GaRhRuSc (F-43m) | HSE (remark: without LO-TO splitting) | highest-frequency Γ mode without LO–TO splitting 254 cm-1
RhRuSrP2 (I-4m2) | r²SCAN | enthalpy of formation -1.09 eV atom⁻¹
γ-tellurium dioxide, +3% shear, axes [010] and [001] | HSE | calculated bandgap energy 4.24 eV; vs measured: unstrained TeO2 (α, P41212): optical gap = 3.75 eV
Zr2BiKO6 (P4mm) | HSE | lowest Γ-point phonon frequency excluding acoustic modes (imaginary reported as negative) -25.80 cm-1
HgAg2SiOTe3 (Cm) | HSE | density 6.062 g/cm^3 | mean nearest-neighbor separation 2.294 Å | cell parameter a 9.406 Å | b lattice parameter 8.572 Å | c-axis lattice parameter 7.164 Å | angle between the a and c axes of the conventional cell 126.9 °
AsOF (P-1), external pressure of 4 GPa | DD-RSH-CAM | calculated lowest direct bandgap 6.473 eV
InLu2Sc6S3 (C2/m) | GGA-PBEsol (remark: without LO-TO splitting) | highest-frequency Γ mode without LO–TO splitting 375 cm-1
ZnIn (Pmmn), in the InSn lattice | SG4 | calculated bandgap energy 0.00 eV
NbWS4 (P-6m2) | r²SCAN+D3(BJ) | density 6.008 g/cm^3 | mean nearest-neighbor separation 2.436 Å | cell parameter a 3.248 Å | c-axis lattice parameter 12.25 Å | average distance from the Nb site to its 6 nearest neighbors 2.452 Å
TaTiGe (P4/nmm) | GGA-PBEsol | C33 342.9 GPa | C44 63.50 GPa | Poisson's ratio from the Hill-averaged bulk and shear moduli 0.323 | polycrystalline longitudinal elastic wave velocity vl 5.121 km s⁻¹ | vt (polycrystal) 2.621 km s⁻¹ | θD from the mean sound velocity 348.1 K
Ni2PtSc3 (P4/mmm) | GGA-PBEsol | DOS near EF (about ±0.2 eV) 0.605 states/eV per atom | unscreened plasma energy averaged over polarisation directions 6.322 eV | ħω_p,ab 6.400 eV | free-carrier plasma energy in the c direction 6.162 eV | orientationally averaged ρλ figure of merit 7.699 10⁻¹⁶ Ω m² | (ρλ)_ab 7.473 10⁻¹⁶ Ω m²
IrNbTa2 (P42/mmc) | GGA-PBEsol | electrical resistivity at 300 K 28.4 μΩ·cm
ZnCs2GeCl6 (Fm-3m) | LDA | reciprocal of the direction-averaged inverse hole effective mass 0.554 mₑ | Hill shear modulus 21.29 GPa | Young's modulus E in the Hill approximation 54.85 GPa | Poisson's ratio from the Hill-averaged bulk and shear moduli 0.288 | polycrystalline longitudinal elastic wave velocity vl 4.199 km s⁻¹
CaMgAu2Si (I-4m2) | r²SCAN+SOC (remark: doubtful: it includes the strain energy of another functional's geometry) | enthalpy of formation -0.58 eV atom⁻¹
AuLiH2 (R-3m) | optB88-vdW | electron effective mass 0.11 mₑ
Au3W2Nb (P4/mmm) | PBEsol+SOC | DOS near EF (about ±0.2 eV) 0.826 states/eV per atom
PbIr (P63/mmc) | r²SCAN+SOC | atomic volume 21.0 A^3/atom; vs measured: volume = 19.21 Å³/atom (diffraction)
PdTi2ScN (I4/mcm) | r²SCAN | density 5.984 g/cm^3 | mean nearest-neighbor separation 2.232 Å | cell parameter a 5.697 Å | c-axis lattice parameter 8.930 Å | average distance from the Pd site to its 8 nearest neighbors 2.769 Å
rhombohedral lanthanum aluminate, [1-100] axis strained uniaxially by +1.2% | PET-OMat-S (machine-learned potential) | atomic volume 11.2 A^3/atom; vs measured: unstrained LaAlO3 (R-3c): volume = 11.05 Å³/atom (diffraction)
D022 TiAl3 (I4/mmm) | r²SCAN | cell parameter a 3.823 Å | c-axis lattice parameter 8.566 Å | density 3.417 g/cm^3 | mean nearest-neighbor separation 2.703 Å; vs measured: a = 3.85, c = 8.6 Å (TiAl3 type (DO22)), density = 3.3 g/cm³
Tl3Ga3S3Te2Se (P31m) | rVV10 | calculated bandgap energy 0.18 eV
CsRb2Na3Bi2 (R-3m) | r²SCAN (remark: without LO-TO splitting) | highest-frequency Γ mode without LO–TO splitting 238 cm-1
Al2GaScN4 (P-42m) | AM05 | calculated bandgap energy 3.02 eV
Pb3ZnS4 (P4/mmm) | HISS | calculated lowest direct bandgap 0.907 eV | reciprocal of the direction-averaged inverse hole effective mass 0.161 mₑ | Hill shear modulus 25.91 GPa | Young's modulus E in the Hill approximation 66.46 GPa | C11 96.16 GPa | C12 49.40 GPa
TaRuVO6 (P42nm) | GGA-PBEsol | highest spin moment of any atom 0.157 Bohr magnetons
CrSeTe (P3m1) | rVV10 | DOS near EF (about ±0.2 eV) 0.553 states/eV per atom | ⟨vF⟩ 4.245 10⁵ m/s | spin polarization near EF 52.62 % | highest spin moment of any atom 2.609 Bohr magnetons
NiCuIn4 (P4/mmm) | GGA-PBEsol | lowest Γ-point phonon frequency excluding acoustic modes (imaginary reported as negative) 74.49 cm-1
HfVCN (I41md) | LDA | DOS near EF (about ±0.2 eV) 0.545 states/eV per atom
Pb2SrBaBr8 (P-1) | r²SCAN+rVV10 | mean nearest-neighbour (NN) distance of barium for a coordination number of 6 3.195 Å
Al4InSb3As2 (R3m) | SevenNet-0 (machine-learned potential) | C44 17.72 GPa | Poisson's ratio from the Hill-averaged bulk and shear moduli 0.326 | empirically estimated Vickers hardness 2.945 GPa | polycrystalline longitudinal elastic wave velocity vl 4.207 km s⁻¹ | vt (polycrystal) 2.136 km s⁻¹ | θD from the mean sound velocity 232.9 K
CaBaTe2 (R3m), in the BaSrTe2 lattice | GGA-PBEsol (remark: without LO-TO splitting) | highest-frequency Γ mode without LO–TO splitting 178 cm-1
Sn2Cd2P3Sb (C2) | HSE | calculated bandgap energy 0.77 eV